First-principles data

Compound, Space group, Case, experiment, Method, Remark, Result
BeCN2, "Cmc21, No. 36", -, -, r²SCAN+rVV10, -, volume 7.5 Å³/atom
CsTaNbS4, "Pm, No. 6", -, -, DFT-r2SCAN, -, formation energy -1.44 eV/atom
"GeMe3(NMe2), 330 °C", -, -, -, B3LYP-D3(BJ) saddle energies with OrbMol vibrations in transition-state theory and a hole-coating simulation, -, "log10 of the exposure that coats the hole, in Pa·s 3.32"
Li4Re4O7SF16, Pm, "gap: HSE06, wavelength: 589, thickness: 500", -, DFT-r2SCAN, -, computed Kane energy of the transition across the least direct gap 0.00 eV
"Si: the Si(001) surface with 3 N and 2 O added, structure 006973", -, -, -, our DFT code (PBEsol), -, energy from the start 0.61 eV
Y2RuPd, "Fm-3m, No. 225", -, -, DFT-PBE, -, net magnetic moment 0.00 μB/atom
"WSe2 (dopant: Ta, doping density: 10^19.47/cm³, growth: 1100 °C at anion share 0.6)", -, -, -, VASP (PBEsol), -, log10 of the holes per cm³ 19.30; log10 of the solubility per cm³ 21.21; supersaturation -0.969 eV
CaMgCl4, "P2/m, No. 10", -, -, r²SCAN+rVV10, -, volume 24.9 Å³/atom
HfSiO4, "I41/amd, No. 141", -, HfSiO4 (phase not stated): electronic permittivity = 3.8, DFT-r2SCAN, -, electronic permittivity by r2SCAN 3.70
ThRuSb, "F-43m, No. 216", -, -, DFT-PBE, -, formation energy -0.59 eV/atom
Sc2CO, "I41/amd, No. 141", -, -, HSE06+D3, -, volume 11.5 Å³/atom
ThCu2Ge2(103) surface, "I4/mmm, No. 139", -, -, r²SCAN+rVV10, -, work function 3.86 eV
BaSr2Pt3, "Cmcm, No. 63", -, -, r²SCAN+rVV10, -, volume 28.0 Å³/atom
"GaSb (dopant: Be, doping density: 10^19.72/cm³, growth: 700 °C at anion share 1)", -, -, -, VASP (PBEsol), "in holes, at the solubility limit", log10 of the doping limit per cm³ 20.56
SrCaO2, R-3m, -, -, r²SCAN+rVV10, -, formation energy -3.13 eV/atom
HfGeSe, "P4/nmm, No. 129", -, volume = 18.61 Å³/atom (diffraction), r²SCAN+rVV10, -, volume 18.6 Å³/atom